BiAl4InSb4 [Cm] | HSE06 hybrid DFT | ΔHf -0.22 eV/atom
Ir4ScSr [F-43m], using the SrYIr4 cell parameters | HISS | mean density of states in a window of roughly ±0.2 eV centred on EF 0.649 states/eV per atom
NiRh4 [I4/m] | HSE03 | calculated band gap 0.00 eV
LiBC [P-6m2] | DFT (PBEsol) | mean density of states in a window of roughly ±0.2 eV centred on EF 0.049 states/eV per atom
HgMg4SeTe4 [I-4] | HSE06 hybrid DFT | cell volume per atom 32.4 Å^3/atom
Al3Pt2Pd [P4/mmm], using the PdNi2Al3 cell parameters | WC | mean density of states in a window of roughly ±0.2 eV centred on EF 0.298 states/eV per atom
In2AuNiCu [Cm] | DFT (PBEsol) | unit-cell edge length a 7.522 angstrom | unit-cell edge length b 4.339 angstrom | cell length c 5.236 angstrom | ρ 10.66 g cm⁻³ | mean nearest-neighbor separation 2.562 angstrom | mean bond length at the Au site for 11-fold coordination 2.821 angstrom
half-Heusler IrTiAs [F-43m], pressurized to 8 GPa | DD-r²SCANH | calculated minimum direct band gap 1.874 eV
Mg2NaCsAs2 [P4mm] | DFT-LDA | directional harmonic mean hole mass ⟨1/mh*⟩⁻¹ 0.545 m₀ | VRH shear modulus G 12.01 GPa | polycrystalline Young's modulus (Hill) 30.91 GPa | elastic constant C11 68.18 GPa | elastic constant C12 5.14 GPa
AlBN2 [Pm] | HSE06 hybrid DFT | calculated band gap 2.63 eV
Sc6BCSn2 [Fm-3m] | DFT-LDA | cell volume per atom 18.1 Å^3/atom
iron monoboride (FeB) [Cmcm], [100]–[001] shear strain: +2.25% | DFT (PBEsol) | mean density of states in a window of roughly ±0.2 eV centred on EF 0.804 states/eV per atom | average Fermi velocity 2.487 10⁵ m/s | spin polarization around the Fermi energy -55.85 % | largest atomic spin magnetic moment 1.167 μ_B | strain energy Es 2.764 meV/atom | τ_shear 5.091 GPa [observed: unstrained FeB (Pnma): ordered moment = 1.1 μB (for Fe, 4 K, magnetisation)]
TiSiC2 [P-4m2], uniaxial [001] strain of +2% | MACE-MPA-0 (machine-learned potential) (remark: without LO-TO splitting) | ω_max(Γ) 647 cm⁻¹
B2 MgAu [Pm-3m], +0.75% isotropic strain within the (001) plane | HSE06 hybrid DFT (remark: doubtful: the k-mesh, or the interpolation on it, may be too coarse; without LO-TO splitting) | ω_max(Γ) 194 cm⁻¹
NbTl3O4 [Imm2], pressurized to 6 GPa | r2SCAN meta-GGA | largest Tl–ligand distance in the first coordination shell 2.661 angstrom | volumetric strain -14.57 %
Cd3Mg2O5 [Imm2] | DFT (PBEsol) | cell volume per atom 14.2 Å^3/atom
MgScAuCu [F-43m] | MACE-MPA-0 (machine-learned potential) | VRH shear modulus G 32.87 GPa | polycrystalline Young's modulus (Hill) 85.77 GPa | elastic constant C11 100.4 GPa | elastic constant C12 59.69 GPa | elastic constant C44 45.30 GPa | Hill-averaged Poisson ratio 0.305
Ge7Si [Cm], [100]–[010] shear strain: +2.25% | MACE-MPA-0 (machine-learned potential) | lowest zone-center optical phonon frequency (negative if imaginary) 70.29 cm⁻¹
boron nitride (BN) [Fmm2], [001]–[010] shear strain: +5.4% | rVV10 | lowest zone-center optical phonon frequency (negative if imaginary) 750.3 cm⁻¹
ZrPtSi [Pnma] | HSE06 hybrid DFT (remark: doubtful: it includes the strain energy of another functional's geometry) | ΔHf -1.34 eV/atom
MgAs2O6 [P-31m], uniaxial [11-20] strain of -2.4% | HSE06 hybrid DFT | cell volume per atom 9.8 Å^3/atom
RhPdZnAl [P4mm], at 6 GPa | MACE-MPA-0 (machine-learned potential) | cell volume per atom 13.5 Å^3/atom
Zn2CdMg2Te5 [I-4m2] | DFT-LDA | calculated band gap 1.36 eV
monocalcium aluminate (CaAl2O4) [P21/m] | HSE06 hybrid DFT | lowest zone-center optical phonon frequency (negative if imaginary) 153.2 cm⁻¹
Al9CuAg2 [P-3m1] | DFT (PBEsol) (remark: without LO-TO splitting) | ω_max(Γ) 328 cm⁻¹
PbSi5 [C2/m], +2.4% isotropic strain within the (001) plane | rSCAN | calculated minimum direct band gap 0.308 eV
Ba2WO5 [C2/c] | DFT (PBEsol) | Ba-site bond length averaged over the 6 nearest neighbours 2.631 angstrom
PtPdMg2Sr2Si4 [C222], +2.25% isotropic strain within the (100) plane | DFT-LDA | cell volume per atom 19.3 Å^3/atom
double perovskite strontium aluminum tantalate [Fm-3m] | HSE06+BSE | EB of the lowest-lying direct exciton 0.732 eV | refractive index at 589 nm including excitonic effects 2.116
FeSi-type RuSi [P213], -1% uniaxial strain along [110] | HSE06 hybrid DFT | ρ 8.389 g cm⁻³ | mean nearest-neighbor separation 2.360 angstrom | shortest Si–neighbor distance in the first coordination shell 2.355 angstrom | largest Si–ligand distance in the first coordination shell 2.922 angstrom | average Poisson strain 0.269 % [observed: unstrained RuSi (cubic, T^4, P213): density = 8.3 g/cm³]
Ga2B4As3Sb3 [P3m1] | HSE06 hybrid DFT | average electron effective mass 0.18 m₀
HgCd2MgS4 [I-42m] | r2SCAN meta-GGA | cell volume per atom 24.8 Å^3/atom